Simulation summary

According to r2SCAN+rVV10, monoclinic TiSCl in C2/m has an E_form of -1.8 eV per atom.

According to r2SCAN, hexagonal Y6NiGe2 in P-62m (+2% isotropic strain within the (10-10) plane) has a volume per atom of 26 Å^3/atom.

At the N12-SX level, hexagonal HgSnSeTe in P63mc (1.5 GPa) shows a computed Eg^dir of 0.746 eV and a median energy of optical transitions of 3.396 eV.

According to HSE06, cubic CeS in Fm-3m has a volume per atom of 22 Å^3/atom. Experimentally, CeS (Fm-3m) has a volume of 24.11 Å³/atom (diffraction).

According to LDA, rhombohedral MgZnSe2 in R3m has a mh* (harmonic average over directions) of 0.332 mₑ.

At the HSE06 level, ScBi3Fe2O9 in C2/m (remark: doubtful: it includes the strain energy of another functional's geometry) shows an E_form of -1.5 eV per atom.

At the PET-OMat-S (machine-learned potential) level, tetragonal Mg3Y4Ga in P4/mmm (+3% isotropic strain within the (001) plane) shows a volume per atom of 27 Å^3/atom.

According to SevenNet-0 (machine-learned potential), hexagonal MnWN2 in P63/mmc has an E_form of -0.4 eV per atom.

According to r2SCAN, tetragonal La3V2O7 in I4/mmm (remark: not the ground state) has a DOS within ~0.4 eV of EF of 0.309 states/eV per atom and a degree of spin polarisation around EF of 84.71 %.

At the optB86b-vdW level, A15 V3Au in Pm-3n shows a DOS within ~0.2 eV of EF of 1.794 states/eV per atom.

According to optPBE-vdW, LaVS4 in I41/a has a mh* (harmonic average over directions) of 1.542 mₑ, a Hill shear modulus of 16.34 GPa, a Young's modulus E in the Hill approximation of 44.98 GPa, a C11 of 86.37 GPa and a C12 of 49.53 GPa.

According to mBEEF, tetragonal W3NP in I4/mcm (remark: doubtful: it includes the strain energy of another functional's geometry) has an E_form of 0.1 eV per atom.

According to r2SCAN, tetragonal Pb2TeS in P4/mmm has a volume per atom of 31 Å^3/atom.

At the PET-MAD-S 1.6 (machine-learned potential) level, triclinic Sn3Ge5Se8 in P1 (remark: doubtful: it includes the strain energy of another functional's geometry) shows an E_form of -0.3 eV per atom.

According to PBEsol, orthorhombic Mn3Al2Si in Cmmm has a polycrystalline P-wave velocity of 7.041 km s⁻¹, a transverse wave speed cT in a polycrystalline solid of 3.915 km s⁻¹ and a Debye temperature derived from elastic moduli of 564.9 K.

According to PET-OMat-S (machine-learned potential), trigonal Hf2TiW3C2 in P3m1 (+0.75% isotropic strain within the (0001) plane) has a volume per atom of 15 Å^3/atom.